Computed values

AM05 predicts that a neutral Si vacancy (V<sub>Si</sub>) in SiGe<sub>2</sub>N<sub>4</sub> (space group #11) (28-atom supercell, elemental reference states) (remark: doubtful: it includes the strain energy of another functional's geometry) has a ΔE<sub>f</sub> of 11.4 eV. PBE+D3(BJ) gives O-site F (F<sub>O</sub>) (site 2 of 6) in MgCdZn<sub>6</sub>O<sub>8</sub> (space group #8) (substituted fraction x = 1/16) (remark: doubtful: it includes the strain energy of another functional's geometry) a substitution energy of -0.1 eV. DFT (PBEsol) predicts that WMoS<sub>2</sub>Se<sub>2</sub> (space group #156) has a theoretical max. energy gap near E<sub>F</sub> of 0.587 eV and a theoretical energy separation between the highest filled and lowest empty states of 0.587 eV. Measurements on WMoS2Se2 (alloy, P63/mmc) find an optical gap of 1.74 eV (nanostructure, UV-Vis absorbance). DFT (PBEsol) predicts that a neutral In vacancy (V<sub>In</sub>) (site 2 of 2) in In<sub>3</sub>GaAl<sub>2</sub>Sb<sub>6</sub> (space group #115) (24-atom host supercell) has a mean radial shift ⟨Δr⟩ of the defect's first neighbours (negative if inward) of -0.430 Å and a maximum host-atom displacement of 0.435 Å. DFT (PBEsol) gives TaNb<sub>2</sub>N<sub>3</sub> (space group #155) an a-axis length of 5.072 Å, a c-axis lattice parameter of 8.579 Å, a calculated density of 10.65 g cm⁻³, a mean nearest-neighbor separation of 2.211 Å and a minimum nearest-neighbour distance of 2.209 Å. SevenNet-0 (machine-learned potential) gives TiIn3 (space group Imm2) a highest Gamma-point phonon wavenumber of the calculated cell of 167.8 cm⁻¹ and a mixing enthalpy (reference states: Ti and In, both in space group P63/mmc) of -80.25 meV/atom. DFT-LDA predicts that fcc cobalt metal has a total magnetic moment per atom of 1.6 Bohr magnetons per atom. When it is measured, the saturation moment per atom is 1.74 μB (fcc, saturation magnetization). PBE+D3(BJ) gives HfZrS<sub>4</sub> (space group #10) a mean spacing of neighbouring layers of 5.731 Å. DFT (PBE) predicts that a (11-20) slab of indium gallium zinc oxide (space group #160) (8.4 Å thick layer) has a surface energy σ of 1.0 J/m2. DFT (PBE) gives a (10-10) slab of Ti<sub>3</sub>CN<sub>2</sub> (space group #164) (7.9 Å thick layer) a mean nearest-neighbor separation of 1.986 Å, a slab thickness between the outermost nuclei of 6.605 Å and a minimum nearest-neighbour distance of 1.895 Å. optB88-vdW predicts that a (110) slab of Sc<sub>3</sub>Al<sub>2</sub>N<sub>5</sub> (space group #139) (6.5 Å thick layer) (remark: doubtful: it includes the strain energy of another functional's geometry) has a surface energy σ of 1.4 J/m2. rVV10 predicts that a nanosheet of aluminium nitride (space group #187) (1L) has an IP of 5.4 eV. Experiment gives AlN (P63mc) an ionisation energy of 9.5 eV (air-exposed epitaxial film, unchanged after sputter and anneal, synchrotron ARUPS). LAK gives a neutral Se vacancy (V<sub>Se</sub>) (site 1 of 3) in diarsenic triselenide (space group #12) (As-rich limit, 30-atom supercell) (remark: doubtful: it includes the strain energy of another functional's geometry) a ΔE<sub>f</sub> of 1.1 eV. rVV10 gives SnPbGe<sub>2</sub>Se<sub>3</sub>S (space group #8) a volume of 26 A^3/atom. optB86b-vdW gives a sheet of TaSTe (space group R3m) (1 layer) (remark: doubtful) a WF of 5.0 eV. PET-OMAD-S (machine-learned potential) predicts that Cd2HgZn2Se4S (space group Cm) has a bulk modulus B<sub>0</sub> of 57 GPa.